Computed values

formula; symmetry; case; experiment; functional; volume [A^3/atom]
Pb₂Mg₂SSe₃; P4mm; pressurized to 3 GPa; -; SevenNet-l3i5 (machine-learned potential); 23.8
Sr2Au6In; Fm-3m; at 2 GPa; -; r2SCAN-L; 23.8
NbAu₅; Cmmm; biaxially strained by -1% in the (001) plane; -; PBEsol; 17.1
NbNi; Pmma; -; -; PBEsol; 13.8
chalcopyrite CGSe; -; -; volume 21.76 Å³/atom (293 K, diffraction); HSE06; 22.2
AgLiWO₄; I4̄; -; -; r2SCAN; 15.8
TaV₂Si₆; C222; -; -; PET-MAD-S 1.6 (machine-learned potential); 13.1
delafossite copper aluminum dioxide; R3̄m; uniaxial strain ∥ [0001]: +2%; unstrained CuAlO2 (R-3m): volume 10.04 Å³/atom (diffraction); LDA; 9.8